Computed values

- Al3As2Sb in Imm2, (100) surface, 6.2 Å film: DFT-PBEsol electron affinity (EA) 5.12 eV
- NbSeSI2, two-dimensional (2D) nanosheet: LDA+SOC VBM depth below vacuum 5.33 eV
- Cu3Al2(001) surface in C2/m, #12, 15.5 Å thick film: DFT-PBEsol nearest-neighbor distance averaged over all atoms 2.470 Å, film thickness measured between the outermost atomic centers 13.02 Å, shortest interatomic distance 2.387 Å
- LiGaS2 in R3m, Br substituting for S (next to 3 Ga and 1 Li), 7.14% Br: DFT-PBE calculated largest E_g near the Fermi energy 0.587 eV, calculated highest occupied to lowest unoccupied eigenvalue gap 0.000 eV; vs measured: undoped LiGaS2 (orthorhombic Pna21): band gap 4.15 eV (single crystal, optical absorption)
- GeCr2SiTe6 in R3, #146: rVV10 net magnetic moment μ 0.60 μB/atom
- Ag2As2S3Te2Se in Cm, #8: PET-OMat-S (machine-learned potential) (remark: doubtful: the cell and its end members may not have kept one structure) mixing enthalpy with respect to Cm Ag2As2S3Te3 and Cm Ag2As2S3Se3 5.784 meV/atom
- MgCd4Se2Te3(100) surface in I-4m2, #119, 6.7 Å thick film: DFT-PBEsol VBM depth below vacuum 5.23 eV
- ZrMoSi in Fmmm, neutral Si vacancy, 24-atom cell: DFT-PBE N(E) within ~0.4 eV of E_F 0.777 states/eV per atom
- NaZnSb (sodium zinc antimonide) in P4/nmm, #129, Cu_Zn defect, sublattice concentration 1/8: DFT (LDA) N(E) within ~0.4 eV of E_F 0.168 states/eV per atom
- Hf4ZrAl3 in P-6m2, #187: DFT-PBEsol density 9.447 g/cm^3, nearest-neighbor distance averaged over all atoms 2.971 Å, lattice parameter a 6.064 Å, unit cell dimension c 4.891 Å, average distance from Zr to its 12 nearest neighbors 3.038 Å, average distance from Al to its 12 nearest neighbors 3.014 Å
- SnGeO4 in Pmn21, #31, Al_Ge defect, sublattice concentration 1/4: DFT-PBE (remark: doubtful) total spin magnetic moment of the cell 0.122 μB, maximum atom-resolved spin moment 0.016 μB
- alpha-PbO2-type titania, P_O defect, sublattice concentration 1/16: DFT-r2SCAN (remark: doubtful: it includes the strain energy of another functional's geometry) energy of substitution 6.78 eV
- TaNb3N4 in C2, #5: AM05 mixing enthalpy with respect to I41md NbN and I41md TaN -2.775 meV/atom
- HfSnS4 in Imma, #74: PET-OMat-S (machine-learned potential) E_form -0.93 eV atom⁻¹
- chalcopyrite AGS in I-42d, #122: DFT-PBEsol volume per atom 21.2 Å^3/atom; vs measured: volume 21.30 Å³/atom (diffraction)
- BiSc3Se2Te2S2, two-dimensional (2D) nanosheet: DFT (LDA) calculated band-gap energy 0.74 eV
- Hf2TeSeS2, two-dimensional (2D) nanosheet: HSEsol (remark: doubtful: it includes the strain energy of another functional's geometry) alloy formation energy referenced to the corresponding HfSeS and HfTeS sheets 1.070 meV/atom
- CrFeB4 in P-6m2, #187: DFT-PBEsol N(E) within ~0.4 eV of E_F 0.465 states/eV per atom
- Sr2ZrTiO6(100) surface in I4/m, #87, 11.4 Å thick film: DFT-PBEsol (remark: doubtful: it includes the strain energy of another functional's geometry) surface energy γ 1.21 J/m^2
- MoRu in P-6m2, #187: BLYP N(E) within ~0.2 eV of E_F 0.912 states/eV per atom, Fermi-surface average of v_F 5.254 10⁵ m/s
- CsCl-type caesium iodide(110) surface in Pm-3m, #221, 9.9 Å thick film: DFT-PBE VBM depth below vacuum 4.91 eV; vs measured: CsI (Pm-3m): ionisation energy 6.45 eV (photoelectric threshold)
- Sc2Nb2AuAg(010) surface in Cm, #8, 7.6 Å thick film: DFT-PBE nearest-neighbor distance averaged over all atoms 2.753 Å, film thickness measured between the outermost atomic centers 6.638 Å, shortest interatomic distance 2.488 Å
- rock-salt titanium mononitride(001) surface in Fm-3m, #225, 19.1 Å thick film: DFT-PBE N(E) within ~0.2 eV of E_F 0.417 states/eV per atom
- Zr2ScN3 in Immm, #71: PET-OMat-S (machine-learned potential) E_form -1.90 eV atom⁻¹
- delafossite CuInO2 in R-3m, (10-10) surface, 3.8 Å film: DFT-PBEsol surface energy γ 1.19 J/m^2
- B2 LuIr in Pm-3m, Sc substituting for Lu, 25% Sc: DFT (LDA) (remark: doubtful) N(E) within ~0.4 eV of E_F 0.380 states/eV per atom
- rock-salt calcium monotelluride(110) surface, 4.5 Å thick film: DFT-PBEsol electron affinity (EA) 2.56 eV; vs measured: CaTe (Fm-3m): electron affinity 3.53 eV (temperature dependence of conductivity and thermionic emission)
- WTi3O8 in Cmmm: DFT-HSE06 maximum atom-resolved spin moment 0.484 μB
- AlSb (aluminium antimonide) in F-43m, #216, neutral V_Sb defect, Sb-rich limit, 32-atom supercell: MACE-MPA-0 (machine-learned potential) defect formation enthalpy ΔH_f 2.89 eV
- TiNbC2 in R-3m, #166, neutral Ti_Nb defect, 28-atom supercell: r²SCAN+rVV10 N(E) within ~0.4 eV of E_F 0.284 states/eV per atom
- Co2SbAsS2 in P21, #4: PW91 calculated smallest valence-to-conduction band gap at the same k-point 0.694 eV
- In2GaAl2P5 in Cm, (010) surface, 6.0 Å film: DFT-PBEsol VBM depth below vacuum 5.41 eV